We ran DFT (PBE) on wolframite-type ScNbO4 and found that its volume per atom is 11.9 A^3/atom.
We ran r2SCAN meta-GGA on LiOsWO6 in R3 and found that its volume per atom is 11.1 A^3/atom.
We ran r2SCAN meta-GGA on Rb2LiNiO4 in I-4 and found that its volume per atom is 16.1 A^3/atom.
When Ni9O8F2 in C2/m is calculated with r²SCAN+U, the volume per atom is 9.7 A^3/atom.
When CuP2O6 in C2/c is calculated with DFT (PBEsol), the volume per atom is 12.4 A^3/atom.
When FeRh4Al3 in Im-3m is calculated with r2SCAN meta-GGA, the volume per atom is 13.2 A^3/atom.
When orthorhombic perovskite NaOsO3 is calculated with r2SCAN meta-GGA, the volume per atom is 10.8 A^3/atom.
When CoVF8 in P2_1 is calculated with r²SCAN+U, the volume per atom is 13.6 A^3/atom.
When CaMnNI in P-3m1 is calculated with r²SCAN+rVV10, the volume per atom is 20.6 A^3/atom.
When EuGaGe in P63/mmc is calculated with r2SCAN meta-GGA, the volume per atom is 23.1 A^3/atom. When it is measured, the volume is 23.68 Å³/atom (292 K, diffraction).
We ran r²SCAN+rVV10 on ordered ZrI0.5Br1.5 in P3m1 and found that its volume per atom is 26.4 A^3/atom.
When ThPtC6 in P6/mmm is calculated with r²SCAN+rVV10, the volume per atom is 12.1 A^3/atom.
When Mn3CoNi3Sn in Pmm2 is calculated with DFT (PBE), the volume per atom is 13.1 A^3/atom.
When LiInP2Se6 in P-31c is calculated with r²SCAN+rVV10, the volume per atom is 24.0 A^3/atom.
When La2Au3Sn6 in I4mm is calculated with r2SCAN meta-GGA, the volume per atom is 26.0 A^3/atom.
We ran r2SCAN meta-GGA on NbAl4 in I4/mmm and found that its volume per atom is 15.8 A^3/atom.
We ran r2SCAN meta-GGA on LiPdH3 in Pm-3m and found that its volume per atom is 8.4 A^3/atom.
We ran r2SCAN meta-GGA on LuY5Pt4 in P4/mbm and found that its volume per atom is 23.5 A^3/atom.
When NiHg4 in Im-3m (spin polarisation off) is calculated with r²SCAN+rVV10, the volume per atom is 21.9 A^3/atom.
We ran r2SCAN meta-GGA on KBaIr2Ge6 in Amm2 and found that its volume per atom is 20.9 A^3/atom.
We ran HSEsol on SrCuScS3 in Cmcm and found that its volume per atom is 19.4 A^3/atom.
When K3Ag3As2 in I-43m is calculated with r2SCAN meta-GGA, the volume per atom is 27.4 A^3/atom. In experiments on K3Ag3As2 (R-3m), the volume is 27.64 Å³/atom (diffraction).
We ran r²SCAN+U on KU2O6 in Fm-3m and found that its volume per atom is 16.8 A^3/atom.
We ran r2SCAN meta-GGA on BiCdO2Br in P2_1/m and found that its volume per atom is 20.3 A^3/atom.
When hexagonal CoO is calculated with r²SCAN+U+rVV10, the volume per atom is 11.8 A^3/atom. When CoO (Fm-3m) is measured, the volume is 9.65 Å³/atom (diffraction).
When La2Pt9B6 in P6/mmm is calculated with DFT (PBE), the volume per atom is 15.7 A^3/atom.
We ran r²SCAN+U on K2NiPdF6 in P4/mbm and found that its volume per atom is 14.0 A^3/atom.
We ran DFT (PBE) on hP12-WB2 in P63/mmc and found that its volume per atom is 9.2 A^3/atom. Experimentally, it has a volume of 8.91 Å³/atom (diffraction).
When K3MnS4 in P-6 is calculated with r²SCAN+rVV10, the volume per atom is 28.6 A^3/atom.
We ran r2SCAN meta-GGA on NiGa3 in Cmcm and found that its volume per atom is 15.5 A^3/atom.
We ran r2SCAN meta-GGA on VNi2Be in Fm-3m and found that its volume per atom is 10.6 A^3/atom.
We ran HSE06 hybrid DFT on KZrSe2 in R-3m and found that its volume per atom is 25.2 A^3/atom.